DFT results

compound  symmetry  case  method  volume per atom [Å³ per atom]  experimental value
γ-CuTi  -  uniaxially strained by -1% along [001]  EAM (force field)  14.8  unstrained CuTi (P4/nmm): volume = 14.22 Å³/atom (diffraction)
monoclinic AlGaIn4N6  Cm  -  GFN1-xTB (tight binding)  15.5  -